In experiments on ZrTiO4 (alloy, Pbcn), the band gap is 3.65 eV (diffuse reflectance at room temperature). Within LDA (VWN), zirconium titanate (ZrTiO4) (No. 166) is found to have a theoretical band gap of 1.48 eV. In experiments on GeS (Pnma) at ambient pressure, the smallest direct gap is 1.6 eV (single crystal, room-temperature absorption). Within DFT-HSE06, alpha-germanium monosulfide (2 GPa) is found to have a theoretical smallest direct gap of 1.643 eV.